First-principles data

## defect chalcopyrite HgIn$_2$Te$_4$
HSE06 results
electron complexity factor (HSE06): 0.9
effective mass m* of electrons along the axis of smallest mass from the HSE06 hybrid functional: 0.10 m_0
HSE06 conduction-band effective mass in the heavy-mass direction: 0.14 m_0
HSE06 minimum direct CB1–CB2 splitting near the CBM: 0.94 eV
assured electron complexity factor (HSE06): 0.9
assured conduction-band density of states effective mass at the HSE06 level: 0.11 m_0

## Ag$_3$PS$_4$ [Pmn2$_1$]
r2SCAN results
density: 4.66 g/cm³
energy relative to competing phases: -21 meV atom⁻¹
crystal binding energy relative to isolated atoms: 3.24 eV/atom

## delafossite AgAlO2 [R-3m]
r2SCAN results
enthalpy of formation: -2.2 eV/atom

## HfTaPt$_6$ [P6$_3$/mmc]
PBEsol results
net magnetization: 0.0 Bohr magnetons per atom

## CaCo$_2$As$_2$(102) surface [I4/mmm]
r2SCAN results
workfunction: 4.3 eV

## Rh$_4$Ge$_3$As [Pm]
r2SCAN results
shear modulus μ: 80 GPa
modulus of elasticity in tension: 209 GPa

## Li2AgAl2 [R-3m]
r2SCAN results
shear modulus μ: 50 GPa
modulus of elasticity in tension: 119 GPa

## Ba$_2$Mg$_6$Si$_3$ [P$\bar{6}$2m]
r2SCAN results
ρ$_{ph}$(300 K) along the best-conducting direction (r2SCAN, SOC-corrected where applicable): 61.83 micro-ohm cm

## Ca$_5$CdO$_6$ [C2/m]
r2SCAN results
density: 4.15 g/cm³
energy relative to competing phases: 0 meV atom⁻¹
crystal binding energy relative to isolated atoms: 5.28 eV/atom

## Zn$_3$MnSe$_4$ [P$\bar{4}$3m]
r2SCAN+rVV10, for one domain at 0 K results
unsigned longitudinal piezoelectric modulus d in the c direction: 0.0 pC/N

## Ni$_3$RhGa$_4$ [R3]
PBEsol results
bulk modulus B$_0$: 172 GPa

## Ti$_4$GeSi$_7$ [I2$_1$2$_1$2$_1$]
isotropic Eliashberg theory in r2SCAN results
isotropic Eliashberg T$_c$ (r2SCAN): 0.0 K

## wolframite NiWO$_4$, temperature: 300, mass of: W, mass: 59.0
Boltzmann equation in r2SCAN, with W's mass set to 59 results
average phonon linewidth-to-frequency ratio at room temperature from the r2SCAN Boltzmann transport equation with the mass of one element modified: 1.50 %
off-diagonal share of the phonon thermal conductivity at room temperature from r2SCAN Boltzmann transport with one atomic species assigned a different mass: 3.48 %
four-phonon contribution to the total scattering rate of heat-carrying phonons at room temperature with one element's mass modified (BTE, r2SCAN): 4.0 %
Λ$_{50}$ at room temperature (phonon BTE, r2SCAN, mass of one element changed): 27.9 nm

## K$_2$VTe$_3$O$_{12}$(01$\bar{1}$5) surface [R$\bar{3}$m]
r2SCAN results
surface formation energy: 0.8 J/m2

## Cd5SeS4 [R3m]
r2SCAN+rVV10 results
bulk modulus B$_0$: 61 GPa

## rock-salt ScN [Fm$\bar{3}$m]
r2SCAN+rVV10 results
bulk modulus B$_0$: 217 GPa
experimental value: bulk modulus = 221 GPa (powder, synchrotron XRD in a diamond anvil cell to 53.9 GPa)

## La$_3$ScO$_6$ [Ia$\bar{3}$], temperature: 300, mass of: Sc, mass: 88.9
Boltzmann equation in PET-MAD, on a structure that the potential relaxed and DFT didn't, with Sc's mass set to 88.9 results
average κ$_L$ at room temperature (MLIP, BTE, one element's mass modified): 2.95 W/(m K)
maximum directional κ$_{lat}$ at room temperature from the phonon BTE with an ML potential and an artificial mass for one element: 2.95 W/(m K)
lowest directional κ$_L$ at room temperature from the phonon Boltzmann transport equation using a machine-learning interatomic potential, with one element's mass modified: 2.95 W/(m K)
κ$_{lat}$ anisotropy (max/min) at room temperature from the phonon BTE using an ML potential, with mass substitution on one element: 1.00
MLIP-BTE mean phonon thermal conductivity κ$_{ph}$ at room temperature with no isotopic disorder and the atomic mass of one element replaced: 2.95 W/(m K)
MLIP-BTE average phonon linewidth normalized by frequency at room temperature with mass substitution on one element: 4.14 %

## Ti$_2$SnO$_6$(10$\bar{1}$1) surface [P$\bar{3}$1m]
r2SCAN results
IP: 7.7 eV

## NaNbO$_2$ [P6$_3$/mmc]
r2SCAN+rVV10 results
net magnetization: 0.0 Bohr magnetons per atom

## Pd$_6$Se [Pnma]
r2SCAN results
net magnetization: 0.0 Bohr magnetons per atom

## B$_2$AsP [I$\bar{4}$2d]
r2SCAN+rVV10 results
bulk modulus B$_0$: 158 GPa

## MnTa$_2$O$_6$ [P4$_2$/mnm]
Boltzmann equation in r2SCAN results
remark: without scattering by spins
max-to-min anisotropy ratio of the phonon thermal conductivity at room temperature from r²SCAN BTE calculations: 1.16
lattice thermal conductivity along the least conductive direction at room temperature (BTE, r2SCAN): 5.87 W/(m K)
r2SCAN direction-averaged lattice thermal conductivity κ$_L$ at room temperature: 6.5 W/(m K)

## Sr$_3$GeN$_3$ [R$\bar{3}$]
r2SCAN results
κ$_{lat}$ along the a axis at room temperature from the phonon Boltzmann equation in r2SCAN: 4.94 W/(m K)
κ$_{ph}$(300 K) parallel to b from the Peierls–Boltzmann equation at the r²SCAN level: 4.94 W/(m K)
lattice contribution to the c-axis thermal conductivity at room temperature from Boltzmann transport theory at the r2SCAN level: 4.39 W/(m K)
Λ$_{50}$ at room temperature (phonon BTE, r2SCAN): 57.1 nm
isotopically pure average lattice thermal conductivity at room temperature (r2SCAN, BTE): 4.78 W/(m K)
r2SCAN BTE 4ph share of heat-carrying phonon scattering at room temperature: 4.0 %

## thortveitite-type In$_2$Ge$_2$O$_7$ [C2/m]
strained cells' levels (r2SCAN, without spin-orbit coupling) results
electron deformation potential: 7.2 eV